DFT results

| compound | space group | case | experiment | functional | remark | theoretical band gap [eV] |
|---|---|---|---|---|---|---|
| Al2CO | R-3m | +2% biaxial strain parallel to (11-20) | - | DFT (r2SCAN) | - | 0.92 |
| NaRbS | F-43m | - | - | hybrid DFT (HSE06) | - | 2.98 |
| MoW3S12 | P4 | - | - | TM | - | 1.13 |
| CuAuCdGeS3Te | P1 | at 1 GPa | - | AM05 | doubtful: the gap is so narrow that the bands may be crossed or inverted | 0.09 |
| NiPt2Sc | P4/mmm | - | - | WC | - | 0.00 |
| SnAlAuS4 | I-4 | cell parameters taken from AgAlSnS4 | - | r²SCAN+SOC | - | 1.15 |
| Ni2Nb | Fd-3m | - | - | HSE12 | - | 0.00 |
| Al5Mn | P-62m | +0.5% biaxial strain parallel to (0001) | - | DFT (LDA) | - | 0.00 |
| AgSc2Mg | Fm-3m | cell parameters taken from MgY2Ag | - | hybrid DFT (HSE06) | - | 0.00 |
| IrNi3Ta2 | R-3m | - | - | DFT-PBEsol | - | 0.00 |
| Ni2YCaAs2 | P-3m1 | - | - | HSE03+SOC | - | 0.00 |
| BiSnCu2Au2 | I4mm | - | - | DFT (LDA) | - | 0.00 |
| PbBa2GeO6 | P21 | - | - | evGW0@PBEsol | - | 3.49 |
| AlZrHf2C4 | Pmmm | - | - | optPBE-vdW | - | 0.00 |
| Mg2BaSeS2 | Immm | uniaxial [001] strain of +3%, laterally clamped | - | HISS | - | 3.09 |
| ReSeS | P2/m | - | ReSeS (alloy, P-1): optical gap = 1.39 eV (exciton peak in optical absorption) | HSE12s | - | 0.00 |